DFT results

HSE06 gives MgHgZn3Se5 (R3m) (on the lattice of MgHgZn3S5) a calculated min. direct gap of 1.704 eV.
HSE06 gives cubic ordered In0.25Al0.75Sb (P-43m) a calculated min. direct gap of 1.560 eV.
HSE06 predicts that tetragonal LiO (P4_2/mnm) (at p = 10 GPa) has a calculated min. direct gap of 5.976 eV. Experimentally, LiO (P63/mmc) at ambient pressure has an optical gap of 3.0 eV (powder, 295 K, UV/Vis diffuse reflectance).
evGW@r2SCAN gives rhombohedral I6KLaTl2 (R3) a calculated min. direct gap of 5.619 eV.
PBEsol gives orthorhombic Al3GaP3Sb (Pmm2) (in the unit cell of GaAl3P3As) a calculated min. direct gap of 0.682 eV.
r2SCAN predicts that rhombohedral Al5N2P3 (R3m) ([11-20] axis strained uniaxially by -1.6%) (remark: doubtful: the gap is so narrow that the bands may be crossed or inverted) has a calculated min. direct gap of 0.106 eV.
DD-RSH-CAM predicts that Sb4O2S2TeSe (Cm) (+1% uniaxial strain along [010]) has a calculated min. direct gap of 1.356 eV.
HSE06 gives monoclinic InN3Sc2 (P2_1/m) a calculated min. direct gap of 2.433 eV.